First-principles data

Sn2CSiO8 in Cmmm by MACE-MPA-0 (machine-learned potential) -> V/N 11.7 A^3/atom
ordered PbS0.75Se0.125Te0.125 in R-3m, -0.5% [0001] uniaxial strain by WC -> V/N 27.4 A^3/atom
TlIn in R-3m by PBE -> density of electronic states g(E) within roughly 0.2 eV on either side of the Fermi level 0.508 states/eV per atom, average Fermi velocity 11.24 10⁵ m/s
α-Ti in P6_3/mmc, -0.8% equibiaxial strain in (0001) by r2SCAN -> density of electronic states g(E) within roughly 0.2 eV on either side of the Fermi level 0.895 states/eV per atom, average Fermi velocity 3.145 10⁵ m/s, strain energy 1.616 meV atom⁻¹, direction-averaged in-plane stress σ_ip (positive for tension) -1.833 GPa
NbGe2 in I4/mmm, at 3 GPa by PET-OMAD-S (machine-learned potential) -> lowest optical-branch frequency at the BZ center (negative for an imaginary mode) 167.9 1/cm
CuCo4Ni3 in P-4m2 by PET-OMat-S (machine-learned potential) -> V/N 10.9 A^3/atom
TiPBr in P3m1 by PBE+D3(BJ) -> E_f -0.88 eV per atom
GaAlP2 in P-4m2, +1.5% uniaxial strain along [100] by SevenNet-0 (machine-learned potential) -> strain energy 1.210 meV atom⁻¹, longitudinal stress in uniaxial tension (+) or compression (−) 1.256 GPa
TiSi2O6 in C2, on the lattice of Si2GeO6 by PBEsol -> directional harmonic mean hole mass ⟨1/m_h*⟩⁻¹ 1.926 m₀
ordered Hg0.5Zn0.5S0.5Te0.5 in R3m by LDA -> lowest optical-branch frequency at the BZ center (negative for an imaginary mode) 31.87 1/cm
Sr2TiSnO6 in P4/mbm by PBE -> E_f -2.68 eV per atom
SrMn2As2 in P-3m1 by r2SCAN (remark: not the ground state) -> density of electronic states g(E) within roughly 0.2 eV on either side of the Fermi level 0.828 states/eV per atom, spin polarization ratio near the Fermi energy -39.92 %, largest atomic spin magnetic moment 3.206 μB; vs experimental value: SrMn2As2 (trigonal CaAl2Si2-type, P-3m1): ordered moment = 3.6 μB (for Mn, neutron diffraction)
ordered NiSi0.25Ge0.75 in Pm, +3% equibiaxial strain in (010) by PBE (remark: doubtful) -> strain energy 7.605 meV atom⁻¹
ordered Hf0.5Zr0.5Br2Cl2 in P2, under uniaxial strain of +3% in the [100] direction, other dimensions fixed by PBE -> theoretical electronic band gap 2.90 eV
α-Si3N4 in P31c by PBE -> V/N 10.7 A^3/atom; vs experimental value: volume = 10.49 Å³/atom (diffraction)
ordered In0.5Al0.5Bi in P3m1 by PBEsol (remark: doubtful) -> density of electronic states g(E) within roughly 0.2 eV on either side of the Fermi level 0.035 states/eV per atom
YbMg2SbBi in P3m1, -1.5% uniaxial strain along [0001] by SevenNet-l3i5 (machine-learned potential) -> V/N 29.4 A^3/atom
ordered In0.5Ga0.5P0.5As0.5 in Cm, -0.75% [010] uniaxial strain by PBEsol -> V/N 23.8 A^3/atom
ordered LiTa0.5Nb0.5O3 in C2 by PBEsol -> smallest first-neighbour distance of oxygen 1.949 Å, distance from O to its farthest first-shell neighbor 2.087 Å
Ruddlesden-Popper Sr2ZrO4 in I4/mmm, +2.4% biaxial strain in (001), no Poisson relaxation by HSE06@PBE -> theoretical direct gap E_g,dir 5.197 eV
hexagonal WO3 in P6/mmm by LDA -> c33 621.9 GPa, c44 59.23 GPa, ν_H 0.245, longitudinal wave speed c_L in a polycrystal 7.363 km/s, transverse elastic wave velocity in the polycrystal 4.279 km/s, Debye temperature from elastic constants 574.7 K; vs experimental value: WO3 (phase not stated): Debye temperature = 380 K (1 to 55 K, calorimetric, heat capacity)
TiNbO4 in Cmmm, -0.75% uniaxial strain along [100] by PBEsol -> cell parameter a 6.571 Å, unit-cell parameter b 6.753 Å, c 2.963 Å, crystal density 5.173 g/cm^3, mean NN distance 1.976 Å, smallest first-neighbour distance of niobium 1.998 Å
FeNiO2 in P4/mmm by PET-OMat-S (machine-learned potential) -> energy difference ΔE with respect to the R-3m ordered configuration 18.10 meV atom⁻¹
IrAl5 in R-3c by MACE-MPA-0 (machine-learned potential) -> E_f -0.31 eV per atom
Hf2ZrSSe5 in P3m1, +1.6% biaxial strain in (0001), no Poisson relaxation by PBE+D3(BJ) -> lowest optical-branch frequency at the BZ center (negative for an imaginary mode) 18.85 1/cm
Ge2Sn in I4/mmm by optB88-vdW -> V/N 24.2 A^3/atom
Sr2MnCoO6 in P4/mmm by PBEsol -> density of electronic states g(E) within roughly 0.2 eV on either side of the Fermi level 0.599 states/eV per atom, spin polarization ratio near the Fermi energy 3.17 %, largest atomic spin magnetic moment 2.182 μB
orthorhombic CaTiO3, +1% [001] uniaxial strain by r2SCAN -> theoretical direct gap E_g,dir 2.842 eV; vs experimental value: unstrained CaTiO3 (orthorhombic perovskite, Pnma): smallest direct gap = 3.5 eV (Gamma-Gamma, approximate)
Ag3VO4 in C2/c by PBEsol -> directional harmonic mean hole mass ⟨1/m_h*⟩⁻¹ 1.096 m₀
Ta2Nb2VN5 in Imm2, under 6 GPa pressure by TPSS -> theoretical electronic band gap 0.00 eV
Zr2SnMoSe8 in P2/m by SCAN -> density of electronic states g(E) within roughly 0.4 eV on either side of the Fermi level 0.330 states/eV per atom
CoNiZnSn in P4mm by SCAN -> net magnetization 0.33 μ_B/atom